At the PBEsol+SOC level, rutile nickelous fluoride (space group P4_2/mnm, tetragonal) (remark: not the ground state) shows a net magnetic moment μ of 0.7 μ_B/atom.
According to PBEsol+DMFT, cubic MoGaF6 (space group Fm-3m, cubic) has a calculated E_gap of 3.7 eV.
According to MACE-MPA-0 (machine-learned potential), monoclinic LaNa2BiS4 (space group P2/m, monoclinic) has an E_form of -1.3 eV/atom.
According to PBE, orthorhombic ScV2BSi (space group Cmcm, orthorhombic) has an a-axis length of 3.333 Å, a b lattice parameter of 11.64 Å and a length of lattice vector c of 7.519 Å.
According to HSE12s, tetragonal Ca3CuN2O (space group P4/mmm, tetragonal) has a calculated E_gap of 0.0 eV.
According to HSE06, CdZn5S5Se (space group P3m1) (remark: doubtful: it includes the strain energy of another functional's geometry) has an E_form of -0.9 eV/atom.
At the r2SCAN level, Ba2Cu2AsSbF2 (space group P4mm) (-2.4% biaxial strain in the (001) plane) shows a calculated E_gap of 0.0 eV.
According to AM05, monoclinic SrBaO4 (space group C2/m, monoclinic) has a bulk modulus of 78 GPa.
According to LDA, tetragonal carbon bisulfide (space group P4_2/mnm, tetragonal) (2 GPa) has an average volume per atom of 20 Å³/atom.
At the WC level, tetragonal ReFeAl (space group I4mm, tetragonal) shows a mean density of states in a window of roughly ±0.2 eV centred on E_F of 0.885 states/eV per atom and an average electron speed at the Fermi level of 1.747 10⁵ m/s.
At the Stillinger-Weber (force field) level, rhombohedral Cd2Zn3STe4 (space group R3m, rhombohedral) shows an average volume per atom of 28 Å³/atom.
At the PET-OMat-S (machine-learned potential) level, rhombohedral PdAu2Zn2 (space group R-3m, rhombohedral) shows a bulk modulus of 123 GPa.
At the PBEsol level, monoclinic CrWN2 (space group Cm, monoclinic) (-0.75% (001) biaxial strain) shows a net magnetic moment μ of 0.0 μ_B/atom.
At the PBEsol level, orthorhombic La2Cd6SiGe (space group Amm2, orthorhombic) shows a calculated E_gap of 0.0 eV.
According to HSE06+D3, hexagonal copper cyanide (space group P6mm, hexagonal) (remark: doubtful: two programs disagree under rev-vdW-DF2) has an effective mass of electrons of 0.44 mₑ.
At the AM05+U level, Ca2ZrTiO6 (space group P4/mmm) (remark: doubtful) shows an effective mass of electrons of 0.72 mₑ.
At the LDA level, monoclinic Pb2CaB2Se6 (space group C2/m, monoclinic) shows an orientationally averaged effective hole mass (harmonic average) of 0.738 mₑ.
According to r2SCAN, monoclinic Ge2H6Zn (space group P2_1/c, monoclinic) (remark: doubtful: it includes the strain energy of another functional's geometry) has an E_form of 0.2 eV/atom.
According to rVV10, C12H16Cl2AuN4O2 (space group P-1) (-1.6% biaxial strain in the (001) plane) has an average volume per atom of 10 Å³/atom.
At the PBEsol level, rhombohedral Mg2Ge2S3Se (space group R-3m, rhombohedral) shows an average volume per atom of 19 Å³/atom.
According to PBEsol, rhombohedral Al4Ti3C6 (space group R-3m, rhombohedral) (using the Al4Zr3C6 cell parameters) has a calculated E_gap of 0.0 eV.
At the LDA level, full-Heusler TiFe2Ge (space group Fm-3m, cubic) shows a polycrystalline longitudinal sound velocity of 7.246 km s⁻¹, an isotropic aggregate V_S of 4.100 km s⁻¹ and a θ_D^el of 603.9 K.
According to PBEsol, cubic LiHfRhGe (space group F-43m, cubic) has a bulk modulus of 153 GPa.
At the PBEsol level, tetragonal MnFeNi6 (space group P4/mmm, tetragonal) (8 GPa) shows a net magnetic moment μ of 1.2 μ_B/atom.
According to HSE12s, monoclinic Na2Te5 (space group C2/m, monoclinic) has a calculated E_g^dir of 0.631 eV.
Experiment gives C8H18N2O4 (C2/m) a volume of 8.38 Å³/atom (298 K, diffraction). According to r²SCAN+D3(BJ), monoclinic C8H18N2O4 (space group C2/m, monoclinic) has an average volume per atom of 8 Å³/atom.
According to TM, tetragonal Mn4Fe2GeSi (space group P-4m2, tetragonal) (-2.4% (001) biaxial strain) (remark: doubtful) has a net magnetic moment μ of 0.5 μ_B/atom.
According to HSE06, orthorhombic ZrTi2MoZn2 (space group Cmmm, orthorhombic) (uniaxially strained by +1.5% along [001]) has a calculated E_gap of 0.0 eV.
At the LDA level, orthorhombic Sc2AlN3 (space group Cmc2_1, orthorhombic) (remark: doubtful: it includes the strain energy of another functional's geometry) shows an E_form of -1.9 eV/atom.
According to SevenNet-l3i5 (machine-learned potential), trigonal RbLiGeF6 (space group P312, trigonal) (+1% (11-20) biaxial strain) has an average volume per atom of 16 Å³/atom.
According to PBEsol, tetragonal HfZr3O8 (space group P-4m2, tetragonal) has an E_form of -3.6 eV/atom.
According to r2SCAN, orthorhombic MgZr3Ir2NiGa2 (space group Amm2, orthorhombic) has a mean density of states in a window of roughly ±0.2 eV centred on E_F of 0.550 states/eV per atom.